r²SCAN+rVV10 predicts that SnBiBr2 (space group P21/m, monoclinic) has a volume of 34.0 Å³/atom.

r2SCAN predicts that Al2AcSi2 (space group P4/nmm, tetragonal) has a volume of 21.2 Å³/atom.

r2SCAN predicts that MnSr4O5 (space group P21/m, monoclinic) has a volume of 16.3 Å³/atom.

r2SCAN predicts that MgCs2Ge4 (space group P3m1, trigonal) has a volume of 41.4 Å³/atom.

r2SCAN predicts that Mn5Na6Te8 (space group C2, monoclinic) has a volume of 30.4 Å³/atom.

r²SCAN+rVV10 predicts that CdYNaO3 (space group C2/m, monoclinic) has a volume of 13.2 Å³/atom.

r2SCAN predicts that K2HgBr4 (potassium tetrabromomercurate) (space group Fd-3m, cubic) has a volume of 37.6 Å³/atom.

r2SCAN gives IrAgCs2F6 (space group Fm-3m, cubic) a volume of 17.6 Å³/atom.

When GdCsS2 (R-3m) is measured, the volume is 29.41 Å³/atom (293 K, diffraction). r2SCAN predicts that GdCsS2 (space group R-3m, rhombohedral) has a volume of 29.9 Å³/atom.

PBE gives Ta4CeB5 (space group Cmcm, orthorhombic) a volume of 12.9 Å³/atom.

r2SCAN gives Ni5Ca2B2 (space group R-3m, rhombohedral) a volume of 12.5 Å³/atom.

r2SCAN gives Ir2Lu7Te2 (space group Imm2, orthorhombic) a volume of 25.0 Å³/atom.

When Pt5Se4 (P21/c) is measured, the volume is 18.35 Å³/atom (diffraction). r2SCAN gives Pt5Se4 (space group P21/c) a volume of 18.8 Å³/atom.

r2SCAN predicts that V2O4F (space group C2/c, monoclinic) has a volume of 10.5 Å³/atom.

r2SCAN predicts that NdLiO2 (space group Cmcm, orthorhombic) has a volume of 13.3 Å³/atom.

r2SCAN gives CuTeCl (space group P1, triclinic) a volume of 30.6 Å³/atom.

r2SCAN predicts that ordered In0.5Al0.5F3 (space group R-3, rhombohedral) has a volume of 12.5 Å³/atom.

r²SCAN0 predicts that LiPF6 (lithium hexafluorophosphate) (space group Fm-3m, cubic) has a volume of 11.7 Å³/atom.

In experiments on MnGeO3 (Pbca), the volume is 12.20 Å³/atom (diffraction). r2SCAN predicts that MnGeO3 (manganese metagermanate) (space group Im-3, cubic) has a volume of 9.8 Å³/atom.

HSE06 gives ZrZnLu2O6 (space group P-4m2, tetragonal) a volume of 12.7 Å³/atom.

rev-vdW-DF2 gives Si3I6Cl2 (space group C2, monoclinic) a volume of 37.0 Å³/atom.

r2SCAN predicts that Ti8Zr (space group P6/mmm, hexagonal) has a volume of 17.8 Å³/atom.

r2SCAN gives BiRhLa (space group F-43m, cubic) a volume of 26.9 Å³/atom.

PBE gives Y3Sn (space group Pm-3m) a volume of 28.2 Å³/atom.

r2SCAN predicts that Fe3ZnH (space group Pm-3m) has a volume of 9.9 Å³/atom.

r2SCAN gives HgNaAs (space group P63/mmc, hexagonal) a volume of 25.0 Å³/atom.

r2SCAN gives Lu2CeSi2C (space group P4/mmm, tetragonal) a volume of 20.8 Å³/atom.

Experimentally, SbBr3 (P212121) has a volume of 34.39 Å³/atom (diffraction). r²SCAN+rVV10 gives alpha-antimony tribromide a volume of 33.5 Å³/atom.

r2SCAN gives Cr2KO2N (space group R-3m, rhombohedral) a volume of 11.0 Å³/atom.

r2SCAN predicts that GaNiLu (space group P-62m, hexagonal) has a volume of 16.7 Å³/atom.

r2SCAN predicts that VRuAsO6 (space group P42nm, tetragonal) has a volume of 9.9 Å³/atom.

r²SCAN+U predicts that NbNiBa2O6 (space group R-3m, rhombohedral) has a volume of 13.9 Å³/atom.